{"formula": "gallium-I", "xc": "PBEsol", "remark": "doubtful: the k-mesh, or the interpolation on it, may be too coarse; without LO-TO splitting", "maximum zone-center phonon frequency (no LO-TO splitting) [cm-1]": 239, "expt.": "highest zone-centre phonon = 246 cm⁻¹ (Raman scattering)"}
{"formula": "Be1 S5 Te1 Zn5", "sg": "P3m1, no. 156", "xc": "MACE-MPA-0 (machine-learned potential)", "remark": "without LO-TO splitting", "maximum zone-center phonon frequency (no LO-TO splitting) [cm-1]": 491}
{"formula": "nickel monoboride", "sg": "P6_3/mmc, no. 194", "case": "(0001) in-plane biaxial strain of +3%", "xc": "PBE", "remark": "without LO-TO splitting", "maximum zone-center phonon frequency (no LO-TO splitting) [cm-1]": 1183}
{"formula": "La1 O6 Pb2 Ta1", "sg": "Fm-3m, no. 225", "xc": "SevenNet-0 (machine-learned potential)", "remark": "without LO-TO splitting", "maximum zone-center phonon frequency (no LO-TO splitting) [cm-1]": 777}
{"formula": "B2 CoAl", "sg": "Pm-3m", "xc": "AM05", "remark": "without LO-TO splitting", "maximum zone-center phonon frequency (no LO-TO splitting) [cm-1]": 350}
{"formula": "stannite-type copper cadmium tin selenide", "case": "(001) in-plane biaxial strain of -1.6%", "xc": "PET-OMAD-S (machine-learned potential)", "remark": "without LO-TO splitting", "maximum zone-center phonon frequency (no LO-TO splitting) [cm-1]": 225}
{"formula": "Mo1 Na2 O6 Ti1", "sg": "P4/mmm, no. 123", "xc": "PET-MAD-S 1.6 (machine-learned potential)", "remark": "without LO-TO splitting", "maximum zone-center phonon frequency (no LO-TO splitting) [cm-1]": 848}
{"formula": "α-germanium monotelluride", "xc": "rSCAN", "remark": "without LO-TO splitting", "maximum zone-center phonon frequency (no LO-TO splitting) [cm-1]": 161, "expt.": "highest zone-centre phonon = 140 cm⁻¹ (rhombohedral, A1 mode, Raman)"}
{"formula": "LiCuH2", "sg": "P4/mmm", "xc": "PET-MAD-S 1.6 (machine-learned potential)", "remark": "without LO-TO splitting", "maximum zone-center phonon frequency (no LO-TO splitting) [cm-1]": 1109}
{"formula": "4H-silicon carbide", "case": "(10-10)-plane biaxial strain: +1%, cell clamped out of plane", "xc": "PBEsol", "remark": "without LO-TO splitting", "maximum zone-center phonon frequency (no LO-TO splitting) [cm-1]": 883, "expt.": "unstrained SiC (3-layer polytype, F-43m): highest zone-centre phonon = 795 cm⁻¹ (Raman)"}
{"formula": "barium antimonate", "sg": "P-31m, no. 162", "xc": "PBEsol", "remark": "without LO-TO splitting", "maximum zone-center phonon frequency (no LO-TO splitting) [cm-1]": 643}
{"formula": "magnesium aluminum oxide", "sg": "Imma, no. 74", "case": "(010) in-plane biaxial strain of -1.2%", "xc": "rigid-ion Morse (force field)", "remark": "without LO-TO splitting", "maximum zone-center phonon frequency (no LO-TO splitting) [cm-1]": 892, "expt.": "unstrained MgAl2O4 (cubic spinel, Fd-3m): highest zone-centre phonon = 768 cm⁻¹ (single crystal, confocal Raman)"}
{"formula": "As1 Ga1 In1 P1", "sg": "R3m, no. 160", "case": "(0001) in-plane biaxial strain of +1%", "xc": "PET-OMat-S (machine-learned potential)", "remark": "without LO-TO splitting", "maximum zone-center phonon frequency (no LO-TO splitting) [cm-1]": 323}
{"formula": "Al4 Sr1", "sg": "I4/mmm, no. 139", "case": "(100)-plane biaxial strain: +1.6%, cell clamped out of plane", "xc": "LDA", "remark": "without LO-TO splitting", "maximum zone-center phonon frequency (no LO-TO splitting) [cm-1]": 364}
{"formula": "Cd2SSe", "sg": "P-4m2", "xc": "vdW-DF2", "remark": "without LO-TO splitting", "maximum zone-center phonon frequency (no LO-TO splitting) [cm-1]": 238}
{"formula": "Co1 Cr1 Fe2 Ni8", "sg": "P4/mmm, no. 123", "xc": "MACE-MPA-0 (machine-learned potential)", "remark": "without LO-TO splitting", "maximum zone-center phonon frequency (no LO-TO splitting) [cm-1]": 262}